Simulation summary

We ran HSE06 on a (0001) surface slab of GeO2 (thickness of about 10 Å, with substitution of the outermost O by Se) (remark: doubtful: the step to a band edge, which was taken from another method's bands, may not hold here) and found that its theoretical direct band gap is 0.322 eV.
We ran r²SCAN on a (100)-oriented Ga5P2As3 surface [Imm2, orthorhombic] (3.9 Å thick layer) and found that its theoretical energy band gap is 2.04 eV. Experimentally, bulk GaAs0.6P0.4 (alloy, F-43m) has a band gap of 1.91 eV (300 K).
When Al2AsPO8 [I-4] is calculated with GGA-PBE, the ΔEf is -2.27 eV atom⁻¹.
When SnRbCl3 [P21/m, monoclinic] is calculated with GGA-PBEsol, the CBM effective mass is 3.06 mₑ.
We ran GGA-PBE on a (11-20)-oriented NiTiSi4 surface [R-3m, rhombohedral] (3.6 Å thick layer) (remark: doubtful: it includes the strain energy of another functional's geometry) and found that its E_surf is 1.50 J m⁻².
When SnCsI2Cl [P4/mmm, tetragonal] is calculated with optB88-vdW, the reciprocal of the direction-averaged inverse hole effective mass is 0.074 mₑ, the isotropic shear modulus μ (Hill approximation) is 8.68 GPa, the isotropic Young's modulus in the Voigt–Reuss–Hill (VRH) scheme is 22.60 GPa, the highest Γ-point phonon frequency of the simulation cell is 52.59 cm^-1, the ν_VRH is 0.302 and the longitudinal acoustic velocity (polycrystalline average) is 2.760 km s⁻¹.
We ran r²SCAN on a neutral hydrogen interstitial defect (H_i) in C15 Zn2Hf [Fd-3m, cubic] (24-site supercell, μ_Zn at the Zn-rich limit) (remark: doubtful: it includes the strain energy of another functional's geometry) and found that its E_form is -0.24 eV.
We ran GGA-PBEsol on a neutral Se vacancy (site 1 of 5) in Zn6SSe5 [P3m1] (48-atom cell) (remark: doubtful) and found that its theoretical largest gap near EF is 1.194 eV.
When tungsten on the titanium site (W_Ti) in Re2TaTi [Fm-3m, cubic] (1-in-8 replacement) is calculated with GGA-PBE, the cell length a is 6.327 Å, the average distance from the impurity site to the 8 nearest atoms is 2.729 Å and the lattice volume change on a per-atom basis is 0.069 %.
When rocksalt AlAs is calculated with GGA-PBEsol, the density of states N(E) averaged over approximately EF ± 0.2 eV is 0.395 states/eV per atom and the avg. Fermi velocity vF is 7.486 10⁵ m/s.
We ran r²SCAN on NbSiC2 [R3m, rhombohedral] and found that its V/N is 12.3 Å^3/atom.
When CaSO3 [Pnma, orthorhombic] is calculated with GGA-PBE, the CBM effective mass is 1.35 mₑ.
When a (010)-oriented Zr3CN2 surface [Immm, orthorhombic] (9.3 Å thick layer) is calculated with GGA-PBEsol, the work function is 2.62 eV.
When a (100)-oriented NbTaAsP surface [Imm2, orthorhombic] (8.4 Å thick layer) is calculated with GGA-PBEsol, the mean nearest-neighbor separation is 2.481 Å, the slab thickness d between the centres of the outermost atoms is 6.989 Å and the shortest interatomic distance d_min is 2.349 Å.
We ran vdW-DF2 on a neutral Pd-on-Pt antisite (site 1 of 2) in PtPd2NiSi4 [Pm] (32-atom cell) and found that its density of states N(E) averaged over approximately EF ± 0.4 eV is 0.277 states/eV per atom.
When a (11-20)-oriented BiNbLi2O6 surface [R-3, rhombohedral] (10.4 Å thick layer) is calculated with HSE06@PBE, the E_vac − E_VBM is 8.40 eV.
We ran MACE-MPA-0 (machine-learned potential) on AlSc2Ga3P5N [P31m, trigonal] and found that its V/N is 20.6 Å^3/atom.
When the (110) surface of HfZrO4 [I41/a] (7.1 Å film) is calculated with HSE06@PBE, the theoretical energy band gap is 5.58 eV.
We ran rSCAN on MnP-type WP [Pnma] and found that its theoretical energy band gap is 0.00 eV. When it is measured, the band gap is 0 eV (a metal, no gap).
When an isolated sheet of vulcanite (CuTe) (layer count 4) is calculated with PBE+D3(BJ), the mean nearest-neighbor separation is 2.597 Å, the distance between the outermost atomic planes is 24.45 Å and the average interlayer distance d is 6.838 Å.
When In5AlN6 [P31m, trigonal] is calculated with GGA-PBEsol, the highest Γ-point phonon frequency of the simulation cell is 655.1 cm^-1 and the enthalpy of mixing ΔH_mix from the P63mc end members AlN and InN is 17.11 meV atom⁻¹.
We ran MACE-MPA-0 (machine-learned potential) on Zr2TiHfSr4O12 [P4/m, tetragonal] (remark: doubtful: the cell and its end members may not have kept one structure) and found that its enthalpy of mixing ΔH_mix from the P4/mcc end members Sr2HfZrO6 and Sr2TiZrO6 is 1.522 meV atom⁻¹.
We ran PET-OMat-S (machine-learned potential) on iron on the gallium site (Fe_Ga) in Al3GaN4 [P3m1, trigonal] (1-in-4 replacement) and found that its substitution energy is 2.26 eV.
We ran GGA-PBE on CsK3I2Br2 [I4/mmm] and found that its V/N is 46.7 Å^3/atom.
We ran rSCAN on oxygen on the nitrogen site (O_N) in w-BN [P63mc, hexagonal] (1-in-18 replacement) and found that its theoretical largest gap near EF is 5.637 eV and its theoretical occupied-unoccupied gap is 0.000 eV. In experiments on undoped BN (hexagonal, P63/mmc), the band gap is 6.0 eV (direct).
When a sheet of WSSe [R3m] (1 layer) is calculated with WC (remark: doubtful), the reciprocal of the direction-averaged inverse hole effective mass is 0.490 mₑ.
When a neutral antimony interstitial (Sb_i) in In2PSb [R3m, rhombohedral] (28 atoms per supercell) is calculated with r²SCAN, the maximum host-atom displacement is 1.924 Å.
We ran r²SCAN on a (10-10) surface slab of TiS (thickness of about 8 Å, with substitution of the outermost S by Se) and found that its density of states N(E) averaged over approximately EF ± 0.2 eV is 0.510 states/eV per atom, its spin polarisation near the Fermi level is 58.73 % and its largest atomic spin magnetic moment is 0.732 μ_B.
When a neutral silicon vacancy (V_Si) in wurtzite SiC (48-site supercell, μ_C at the C-rich limit) is calculated with GGA-PBEsol, the E_form is 7.73 eV.
When a neutral oxygen vacancy (V_O) (site 5 of 6) in Sn2CdMgO6 [Cm, monoclinic] (30 atoms per supercell) is calculated with GGA-PBE, the theoretical largest gap near EF is 1.038 eV and the theoretical occupied-unoccupied gap is 1.038 eV.
We ran LDA on a (001) surface slab of NiSi (thickness of about 11 Å, with substitution of the outermost Ni by Pt) and found that its work function is 4.82 eV.
When an isolated sheet of CuSnO2 [P4mm, tetragonal] (layer count 2) is calculated with PBE+D3(BJ), the work function is 5.17 eV.